Simulation summary

According to DFT-PBEsol, neutral Ga on the Te site (site 1 of 4) in a sheet of Ga$_{3}$Te$_{2}$Se (36 atoms per supercell, pure elements as reference) (remark: doubtful) has a formation energy of 2.13 eV.
According to r2SCAN+rVV10, the (001) surface of MgPb (C2/m) (10.7 Å film) has a workfunction of 3.92 eV.
According to r2SCAN+D3(BJ), a nanosheet of BiSbTe$_{3}$ (P2$_{1}$/m) (1 layer thick) has a conduction band minimum below the vacuum level of 4.14 eV.
At the DFT-PBE level, HfSSe (P$\bar{3}$m1) (remark: doubtful: it includes the strain energy of another functional's geometry) shows an E$_{form}$ of -1.52 eV atom⁻¹.
At the DFT-PBE level, the Al$_{2}$PAs (11$\bar{2}$0) surface (R3m) (9.9 Å thick layer) shows a nearest-neighbor distance averaged over all atoms of 2.393 Å, a film thickness measured between the outermost atomic centers of 8.579 Å and a shortest nearest-neighbor distance of 2.326 Å.
According to DFT-PBEsol, KRbWCl$_{6}$ (F$\bar{4}$3m) has a bulk modulus of 16 GPa.
According to GFN1-xTB (tight binding), Bi$_{5}$SbSe$_{3}$Te$_{3}$ (P3m1) has a bulk modulus of 65 GPa.
According to optB88-vdW, As substituting for Se in MoTaS$_{3}$Se (P3m1) (1 of 4 replaced) (remark: doubtful) has a DOS near E$_{F}$ (about ±0.4 eV) of 0.502 states/eV per atom.
At the revPBE level, the (100) surface of Pt2GeSi (Pmn21) (3.6 Å film) shows a workfunction of 4.70 eV.
According to DFT-PBEsol, the (11-20) surface of WC-type NbN (P-6m2) (11.8 Å film) has a workfunction of 4.13 eV. In the lab, NbN (phase not stated) shows a work function of 3.92 eV.
According to DFT-PBEsol, Co$_{2}$Ag (I4/mmm) has a unit-cell edge length a of 2.670 Å, a unit-cell edge length c of 10.59 Å, a theoretical density of 9.931 g cm⁻³, a nearest-neighbor distance averaged over all atoms of 2.443 Å and a shortest nearest-neighbor distance of 2.330 Å.
At the TPSS level, spinel cadmium gallate (Fd$\bar{3}$m) shows a calculated band gap of 1.84 eV. As measured, it has a band gap of 3.5 eV (powder, diffuse reflectance).
At the DFT-PBEsol level, hexagonal tungstic oxide (P6/mmm) shows an E$_{form}$ of -2.16 eV atom⁻¹. As measured, WO3 (monoclinic, P21/c) has a formation enthalpy of -842.7 kJ/mol (298 K).
According to DFT-r2SCAN, the LiPd$_{2}$Cu (110) surface (Fm$\bar{3}$m) (10.6 Å thick layer) (remark: doubtful) has a DOS near E$_{F}$ (about ±0.2 eV) of 0.462 states/eV per atom.
According to DFT-PBEsol, a nanosheet of HAlSO has a thickness t measured between outermost atomic centres of 6.009 Å, a unit-cell edge length a of 3.267 Å, a b of 3.598 Å, an average distance between each O atom and its closest neighbour of 1.850 Å and an average distance between each S atom and its closest neighbour of 1.367 Å.
At the DFT-PBEsol level, the GaInAlN$_{3}$ (100) surface (C2/m) (22.5 Å thick layer) shows a nearest-neighbor distance averaged over all atoms of 2.059 Å, a film thickness measured between the outermost atomic centers of 22.00 Å and a shortest nearest-neighbor distance of 1.911 Å.
According to DFT-r2SCAN, MgFeF$_{4}$ (Cmmm) has a net magnetization of 0.67 μ_B/atom.
At the DFT (LDA) level, a (311) thin film of palladium (t ≈ 10 Å, outermost Pd atoms replaced with Cu) shows a workfunction of 5.16 eV.
According to MS2, a neutral missing Zr atom in Zr$_{2}$GeSiS$_{2}$ (P$\bar{4}$m2) (supercell size: 24 atoms) (remark: doubtful) has a cell spin magnetic moment of 0.404 μB and a largest on-site spin moment of 0.023 μB.
According to RPBE, the GaAlO$_{3}$ (11$\bar{2}$0) surface (R3c) (7.3 Å thick layer) has a conduction band minimum below the vacuum level of 4.51 eV.
According to DFT-PBE, Nb substituting for Ti (next to 6 Se) in TiSeTe (P-6m2) (12.5% Nb) has a DOS near E$_{F}$ (about ±0.4 eV) of 0.712 states/eV per atom.
According to r2SCAN+D3(BJ), PtPdTe$_{2}$S$_{2}$ (Pm) (remark: doubtful: the cell's symmetry or starting geometry may have kept it from a lower structure) has a unit-cell edge length a of 4.851 Å, a b of 3.813 Å and a unit-cell edge length c of 6.660 Å.
According to DFT-PBEsol, the δ-zinc dichloride (010) surface (7.8 Å thick layer) has a surface energy per unit area of 0.27 J/m².
According to rev-vdW-DF2, a neutral Ta vacancy in TaWS2Se2 (P3m1) (24-atom cell) has a DOS near E$_{F}$ (about ±0.4 eV) of 0.259 states/eV per atom.
According to PW91, the TiPdSi$_{2}$ (010) surface (P2$_{1}$/m) (3.5 Å thick layer) has a workfunction of 4.39 eV.
At the WC level, the TaWGe$_{4}$ (100) surface (Cmmm) (4.7 Å thick layer) shows a workfunction of 4.43 eV.
According to PET-OMat-S (machine-learned potential), Li$_{2}$TaNbO$_{6}$ (R3) has a cell volume per atom of 10.9 Å3/atom.
According to DFT-PBE, the (10-10) surface of HfTi2N3 (P-3m1) (5.4 Å film) has a nearest-neighbor distance averaged over all atoms of 1.958 Å, a film thickness measured between the outermost atomic centers of 4.178 Å and a shortest nearest-neighbor distance of 1.916 Å.
According to HSE06@PBE, neutral As on the Al site (next to 4 As) in Al$_{3}$PAs$_{2}$ (I$\bar{4}$m2) (supercell size: 30 atoms) has a calculated widest band gap in the vicinity of the Fermi level of 1.187 eV and a calculated highest occupied to lowest unoccupied eigenvalue gap of 0.730 eV.
According to WC, the (111) surface of L12 Pt3Mn (Pm-3m) (6.8 Å film) has a net magnetization of 1.14 μ_B/atom.
At the DFT (LDA) level, the (010) surface of Rb2CaHfSe4 (C2/m) (6.1 Å film) shows a calculated band gap of 0.00 eV.
At the DFT-PBEsol level, the Ta$_{2}$BP (11$\bar{2}$0) surface (R$\bar{3}$m) (8.3 Å thick layer) shows a DOS near E$_{F}$ (about ±0.2 eV) of 0.562 states/eV per atom.